## GeHfO4 [Cmmm]
mBJ results
mean electron mass: 0.41 electron masses

## tetragonal LiBGeO$_4$ [I$\bar{4}$]
GGA-PBE results
lattice constant a: 4.551 Å
lattice constant c: 6.989 Å
density: 3.542 g/cm³
mean distance to the nearest neighbour: 1.603 Å
shortest distance from B to its first shell of neighbours: 1.485 Å
longest distance from B to its first shell of neighbours: 1.485 Å
experiment: a = 4.502, c = 6.901 Å (diffraction)

## tetragonal YTaO$_4$ (yttrium tantalate) [P$\bar{4}$m2]
LDA results
volume: 11.0 Å³ per atom
experiment: YTaO4 (P2/c): volume = 12.25 Å³/atom (diffraction)

## B2 TiRu, uniaxially strained by +3% along [001]
GGA-PBEsol results
density: 8.628 g/cm³
mean distance to the nearest neighbour: 2.651 Å
shortest distance from Ru to its first shell of neighbours: 2.651 Å
longest distance from Ru to its first shell of neighbours: 2.651 Å
mean transverse strain: -0.729 %

## RuCo3Ni [R3m]
PET-OMat-S (machine-learned potential) results
lowest optical phonon at the zone centre (negative if imaginary): 84.05 cm⁻¹

## orthorhombic LaMnCu$_5$ [Pnma]
GGA-PBE results
net moment: 0.59 μB per atom

## hexagonal GdAgGe [P$\bar{6}$2m], +0.8% (0001) biaxial strain
PET-OMat-S (machine-learned potential) results
volume: 21.7 Å³ per atom
experiment: unstrained GdAgGe (P-62m): volume = 20.92 Å³/atom (diffraction)

## Hf$_3$S$_5$Se, two-dimensional (2D) nanosheet, ε$_{biax}$ = +1.5% in plane
rev-vdW-DF2 results
remark: without LO-TO splitting
top optical phonon: 308 cm⁻¹

## fluorite-type LuH2 [Fm-3m]
PET-OMAD-S (machine-learned potential) results
remark: without LO-TO splitting
top optical phonon: 1189 cm⁻¹
experiment: highest zone-centre phonon = 1200 cm⁻¹ (powder, Raman spectroscopy)

## rhombohedral IrCoSi$_4$ [R$\bar{3}$m], at 2 GPa
GGA-PBEsol results
volume: 13.7 Å³ per atom

## Ni2Ga [P63/mmc]
GGA-PBE results
remark: doubtful
density of states within about 0.2 eV of the Fermi level: 0.480 states/eV per atom

## EuHfCu7 [C2/m]
PBE+U results
largest spin moment on one atom: 6.710 μB

## GeSb$_2$S$_4$, two-dimensional (2D) nanosheet
revPBE results
remark: doubtful: the gap is so narrow that the bands may be crossed or inverted
calculated band gap: 0.14 eV

## trigonal tellurium
SevenNet-l3i5+D3(BJ) (machine-learned potential) results
volume: 32.1 Å³ per atom
experiment: volume = 33.94 Å³/atom (diffraction)

## rhombohedral CuBiCl$_4$ [R$\bar{3}$m]
MS2 results
remark: doubtful
hole mass (harmonic mean over directions): 1.623 m_e

## tetragonal Sr$_2$NbSnO$_6$ [P4/mmm], at 2 GPa
LAK results
density of states within about 0.2 eV of the Fermi level: 0.350 states/eV per atom